{"formula": "CrP", "sg": "P63/mmc", "experiment": "CrP (Pnma): volume = 12.47 Å³/atom (diffraction)", "xc": "LDA", "volume per atom [Å³ per atom]": 12}
{"formula": "SnAu", "sg": "P6/mmm", "case": "superlattice with a 3 + 3 repeat", "experiment": "SnAu (P63/mmc): volume = 22.35 Å³/atom (diffraction)", "xc": "r2SCAN-L", "volume per atom [Å³ per atom]": 24}
{"formula": "MoFeIr2", "sg": "P4/mmm", "xc": "optPBE-vdW", "volume per atom [Å³ per atom]": 14}
{"formula": "ZnCN2", "sg": "R-3m", "experiment": "ZnCN2 (I-42d): volume = 13.16 Å³/atom (293 K, diffraction)", "xc": "HSE06", "volume per atom [Å³ per atom]": 11}
{"formula": "Co4LiGaGe2", "sg": "P4/mmm", "case": "superlattice with a 1 + 1 repeat", "xc": "PET-OMat-S (machine-learned potential)", "volume per atom [Å³ per atom]": 12}
{"formula": "Y2Co3RuSi4", "sg": "P-4m2", "xc": "PET-OMat-S (machine-learned potential)", "volume per atom [Å³ per atom]": 15}
{"formula": "NbRu2Al", "sg": "P4/mmm", "experiment": "NbRu2Al (Fm-3m): volume = 14.43 Å³/atom (diffraction)", "xc": "PET-OMat-S (machine-learned potential)", "volume per atom [Å³ per atom]": 15}
{"formula": "ThSi2-type USi2", "experiment": "volume = 18.14 Å³/atom (diffraction)", "xc": "PET-OMat-S (machine-learned potential)", "volume per atom [Å³ per atom]": 18}
{"formula": "Pd4Ag2ZnHg", "sg": "Pmmm", "case": "3 + 3 superlattice", "xc": "PBEsol", "volume per atom [Å³ per atom]": 15}
{"formula": "MgHgCd2Se4", "sg": "I-4", "case": "superlattice with a 1 + 1 repeat", "xc": "PBEsol", "volume per atom [Å³ per atom]": 28}
{"formula": "CdAt2", "sg": "I-42d", "xc": "HSE06", "volume per atom [Å³ per atom]": 49}
{"formula": "CuIn2AsS2", "sg": "I-4m2", "xc": "PBEsol", "volume per atom [Å³ per atom]": 23}
{"formula": "Pd2Te", "sg": "P63/mmc", "xc": "PBEsol", "volume per atom [Å³ per atom]": 19}
{"formula": "VCoSiGe", "sg": "P21/m", "case": "superlattice with a 2 + 2 repeat", "xc": "r2SCAN", "volume per atom [Å³ per atom]": 13}
{"formula": "MnCoZn2", "sg": "P4/mmm", "xc": "PBEsol", "volume per atom [Å³ per atom]": 12}
{"formula": "Mg3Cd3SeSTe4", "sg": "Cm", "case": "superlattice with a 1 + 1 repeat", "xc": "HSE06", "volume per atom [Å³ per atom]": 31}
{"formula": "ZrRhPdAg", "sg": "Pmmm", "xc": "r2SCAN", "volume per atom [Å³ per atom]": 16}
{"formula": "ordered Mg0.5Cd0.5At2", "sg": "P2221", "case": "superlattice with a 4 + 4 repeat", "xc": "r2SCAN", "volume per atom [Å³ per atom]": 46}
{"formula": "Ba2Co3Rh3Pb4", "sg": "P6/mmm", "case": "superlattice with a 2 + 2 repeat", "xc": "PBEsol", "volume per atom [Å³ per atom]": 21}
{"formula": "TiO2", "sg": "I41/amd", "experiment": "TiO2 (P42/mnm): volume = 10.40 Å³/atom (diffraction)", "xc": "PBEsol", "volume per atom [Å³ per atom]": 24}
{"formula": "LaAlTe2", "sg": "Pm", "xc": "TPSSh", "volume per atom [Å³ per atom]": 29}
{"formula": "HfFeAg4", "sg": "F-43m", "xc": "HSE06", "volume per atom [Å³ per atom]": 18}
{"formula": "B2AsP", "sg": "Pmc21", "xc": "PET-OMat-S (machine-learned potential)", "volume per atom [Å³ per atom]": 13}
{"formula": "Ni2GaSiGe2", "sg": "P1", "xc": "r2SCAN", "volume per atom [Å³ per atom]": 14}
{"formula": "ordered Hf0.5Ti0.5V3", "sg": "P21/m", "case": "superlattice with a 2 + 2 repeat", "xc": "PBEsol", "volume per atom [Å³ per atom]": 14}
{"formula": "TaSeS", "sg": "P3m1", "case": "3 + 3 superlattice", "xc": "rev-vdW-DF2", "volume per atom [Å³ per atom]": 21}
{"formula": "Cu3FeSe2S2", "sg": "P-42m", "case": "superlattice with a 2 + 2 repeat", "xc": "r2SCAN", "volume per atom [Å³ per atom]": 20}
{"formula": "Ga2S2Te", "sg": "I41md", "xc": "PBEsol", "volume per atom [Å³ per atom]": 25}
{"formula": "A15 Nb3Pt", "sg": "Pm-3n", "experiment": "volume = 17.13 Å³/atom (diffraction)", "xc": "r2SCAN", "volume per atom [Å³ per atom]": 17}
{"formula": "BaAu3Ga", "sg": "I4mm", "xc": "r2SCAN", "volume per atom [Å³ per atom]": 24}
{"formula": "Cu3FeSe4", "sg": "P-43m", "xc": "SevenNet-l3i5 (machine-learned potential)", "volume per atom [Å³ per atom]": 22}
{"formula": "Na2Cu2BrClI2", "sg": "P3m1", "case": "superlattice with a 2 + 2 repeat", "xc": "HSE06", "volume per atom [Å³ per atom]": 31}